How well do first-principles methods describe C14H8Se2 (P21/c)?

Volume: calculated: r²SCAN+D4 11.58 Å³/atom; r²SCAN+rVV10 11.4 Å³/atom; rVV10 11.46 Å³/atom; HSE06+D3 11.92 Å³/atom; PET-OMAD-S+D3(BJ) (machine-learned potential) 10.88 Å³/atom; HSE06+D3(BJ) 11.43 Å³/atom; r²SCAN+D3(BJ) 11.48 Å³/atom | experiment: 12.07 Å³/atom (298 K, diffraction)